[HSE06] SnTiBa₂O₆ [#123]: calculated band gap = 3.25 eV
[r2SCAN] Au2HfSe3 [C2/m]: calculated band gap = 0.57 eV
[r2SCAN] ordered AlGeTe₀.₅Se₀.₅ [#10]: calculated band gap = 1.21 eV
[HSE06] ordered NiS₀.₅Se₀.₅ [#115] (remark: doubtful): calculated band gap = 0.82 eV
[RS-DDH] CH₈N₄O₄Te [#2]: calculated band gap = 6.10 eV
[PBEsol] LaPdInGa2 [Imm2]: calculated band gap = 0.00 eV
[r²SCAN+D3(BJ)] RuSe4 [C2/m]: calculated band gap = 0.00 eV
[DSH] cotunnite HfO2 [Pnma], +2% uniaxial strain along [010]: calculated band gap = 5.77 eV; vs measured: unstrained HfO2 (amorphous): band gap = 5.7 eV (electron energy loss spectroscopy)
[PBEsol] InAg₂RhLa₄ [#166]: calculated band gap = 0.00 eV
[r²SCAN+rVV10] arsenic telluride [#167]: calculated band gap = 0.00 eV; vs measured: As2Te3 (C2/m): band gap = 0.43 eV
[DD-r²SCANH] Sr₂Ca₂SbBiO [#107]: calculated band gap = 1.59 eV
[HSE06] Ga₂AgPSe₂ [#119]: calculated band gap = 1.31 eV
[HISS+SOC] xenon [#225]: calculated band gap = 7.39 eV; vs measured: Xe (solid): band gap = 9.3 eV (direct)
[HSE12s] Cr₃W₃C₂N₄ [#156], same cell size and shape as Nb₃Cr₃C₂N₄: calculated band gap = 0.00 eV
[GW (G₀W₀@r²SCAN)] SrAg2SiS3Se [P1]: calculated band gap = 1.68 eV
[optPBE-vdW] Ba2FeH6 [Fm-3m]: calculated band gap = 1.12 eV